GGA-PBEsol gives TiWN2 (R-3m) (at 1.5 GPa) an a of 2.974 Å, a unit-cell parameter c of 14.99 Å, a density ρ of 11.27 g cm⁻³, an average nearest-neighbour interatomic distance of 2.107 Å, a d_min(Ti–first shell) of 2.090 Å and a longest center-to-vertex distance in the Ti coordination polyhedron of 2.090 Å. GGA-PBE predicts that SnGeO4 (Pmn21) (-1% biaxial strain in the (010) plane) has an a of 3.063 Å, a cell length b of 9.452 Å, a unit-cell parameter c of 4.588 Å, a density ρ of 6.385 g cm⁻³, an average nearest-neighbour interatomic distance of 1.960 Å and a d_min(O–first shell) of 1.913 Å. PBE+D3(BJ) predicts that Al4TeSe2S (P3m1, no. 156) (+1.5% biaxial strain parallel to (0001)) has an a of 3.827 Å, a unit-cell parameter c of 16.16 Å, a density ρ of 3.447 g cm⁻³, an average nearest-neighbour interatomic distance of 2.486 Å, a d_min(Te–first shell) of 2.617 Å and a longest center-to-vertex distance in the Te coordination polyhedron of 2.617 Å. PBE+U gives VCuSr3O6 (R-3c, no. 167) an a of 9.660 Å and a unit-cell parameter c of 11.22 Å. PBE+D3(BJ) gives ReMoS2Se2 (P3m1, no. 156) an a of 3.184 Å, a unit-cell parameter c of 12.39 Å, a density ρ of 7.698 g cm⁻³ and an average nearest-neighbour interatomic distance of 2.438 Å. r²SCAN predicts that Ru9Pt (P-6m2) (at 1.5 GPa) has an a of 2.707 Å, a unit-cell parameter c of 21.46 Å, a density ρ of 13.47 g cm⁻³, an average nearest-neighbour interatomic distance of 2.623 Å, a d_min(Ru–first shell) of 2.588 Å and a longest center-to-vertex distance in the Ru coordination polyhedron of 2.771 Å. GGA-PBE gives hydrophilite (CaCl2) (+1.2% biaxial strain parallel to (010)) an a of 6.478 Å and a unit-cell parameter c of 4.246 Å. In experiments on CaCl2 (Pnnm), a = 6.261, b = 6.429, c = 4.167 Å (298 K, X-ray powder diffraction, on the paper's own axes). GGA-PBE gives TbCrC4 (Pbam) an a of 7.468 Å, a cell length b of 9.973 Å and a unit-cell parameter c of 3.067 Å. PBE+U predicts that MgEu2CdP3 (C2/m) has an a of 16.05 Å, a cell length b of 4.320 Å, a unit-cell parameter c of 12.00 Å and a cell angle beta (conventional cell) of 126.5 °. DFT-LDA predicts that Mn3FeNi12 (P4/mmm) has an a of 3.454 Å, a unit-cell parameter c of 13.84 Å, a density ρ of 9.302 g cm⁻³ and an average nearest-neighbour interatomic distance of 2.438 Å. GGA-PBEsol predicts that GaIn3Cu4O8 (P-3m1, no. 164) has an a of 3.225 Å, a unit-cell parameter c of 23.10 Å, a density ρ of 6.356 g cm⁻³, an average nearest-neighbour interatomic distance of 1.907 Å, a d_min(Cu–first shell) of 1.828 Å and a longest center-to-vertex distance in the Cu coordination polyhedron of 1.829 Å. GGA-PBEsol gives Ga2AsSb (P3m1) an a of 4.155 Å, a unit-cell parameter c of 6.854 Å, a density ρ of 5.446 g cm⁻³ and an average nearest-neighbour interatomic distance of 2.508 Å. GGA-PBEsol gives HfTi2CN2 (I4mm, no. 107) an a of 3.069 Å, a unit-cell parameter c of 13.14 Å, a density ρ of 8.434 g cm⁻³, an average nearest-neighbour interatomic distance of 2.103 Å, a d_min(Hf–first shell) of 2.170 Å and a longest center-to-vertex distance in the Hf coordination polyhedron of 2.229 Å. GGA-PBEsol gives ZrHfO4 (P-4m2, no. 115) an a of 3.567 Å, a unit-cell parameter c of 5.160 Å, a density ρ of 8.442 g cm⁻³ and an average nearest-neighbour interatomic distance of 2.062 Å. GGA-PBEsol gives Ni2CaO4 (I41/a, no. 88) (+2.4% biaxial strain parallel to (001)) an a of 5.742 Å, a unit-cell parameter c of 9.328 Å, a density ρ of 4.782 g cm⁻³, an average nearest-neighbour interatomic distance of 1.900 Å, a d_min(Ca–first shell) of 2.440 Å and a longest center-to-vertex distance in the Ca coordination polyhedron of 2.473 Å. r²SCAN predicts that Ti7HfSi8 (Fmmm, no. 69) (+1% biaxial strain parallel to (100)) has an a of 7.295 Å, a cell length b of 8.605 Å, a unit-cell parameter c of 15.29 Å, a density ρ of 5.108 g cm⁻³, an average nearest-neighbour interatomic distance of 2.625 Å and a d_min(Ti–first shell) of 2.592 Å. PBE+U gives VCu4O4 (P-1, no. 2) an a of 5.648 Å, a cell length b of 5.835 Å and a unit-cell parameter c of 8.311 Å. GGA-PBEsol predicts that SnAuPtGe7 (P1, no. 1) has an a of 5.996 Å, a cell length b of 6.006 Å, a unit-cell parameter c of 6.017 Å, a density ρ of 8.982 g cm⁻³, an average nearest-neighbour interatomic distance of 2.617 Å and a d_min(Ge–first shell) of 2.560 Å. r²SCAN gives AlIn5Sb6 (P-4m2, no. 115) (P = 6 GPa) an a of 4.440 Å, a unit-cell parameter c of 18.78 Å, a density ρ of 5.973 g cm⁻³, an average nearest-neighbour interatomic distance of 2.706 Å and an avg. NN distance at the Sb site (4 neighbors) of 2.717 Å. r²SCAN predicts that TiHfPb2O6 (P4/mmm, no. 123) (P = 3 GPa) has an a of 4.033 Å, a unit-cell parameter c of 7.981 Å, a density ρ of 9.422 g cm⁻³, an average nearest-neighbour interatomic distance of 2.133 Å, a d_min(Ti–first shell) of 1.905 Å and a longest center-to-vertex distance in the Ti coordination polyhedron of 2.017 Å. r²SCAN predicts that AlW4Nb2Ta (P4/mmm, no. 123) has an a of 4.573 Å, a unit-cell parameter c of 6.353 Å, a density ρ of 14.12 g cm⁻³, an average nearest-neighbour interatomic distance of 2.775 Å, a d_min(Al–first shell) of 2.803 Å and a longest center-to-vertex distance in the Al coordination polyhedron of 2.803 Å. r²SCAN gives rock-salt LaN (Fm-3m) an a of 5.299 Å, a density ρ of 6.824 g cm⁻³, an average nearest-neighbour interatomic distance of 2.650 Å, a d_min(N–first shell) of 2.650 Å and a longest center-to-vertex distance in the N coordination polyhedron of 2.650 Å. Experimentally, LaN (Fm-3m) has a = 5.286 Å (rock salt) and a density of 6.85 g/cm³ (cubic, theoretical density). GGA-PBEsol gives Pb2SeSO6 (Pm) an a of 4.495 Å, a cell length b of 5.408 Å, a unit-cell parameter c of 6.446 Å, a density ρ of 6.869 g cm⁻³, an average nearest-neighbour interatomic distance of 1.813 Å and a cell angle beta (conventional cell) of 106.5 °. GGA-PBEsol predicts that NbHfPb2O6 (P4/mmm, no. 123) (+0.75% biaxial strain parallel to (001)) has an a of 4.102 Å, a unit-cell parameter c of 8.118 Å, a density ρ of 9.505 g cm⁻³, an average nearest-neighbour interatomic distance of 2.199 Å, a d_min(Hf–first shell) of 2.051 Å and a longest center-to-vertex distance in the Hf coordination polyhedron of 2.065 Å.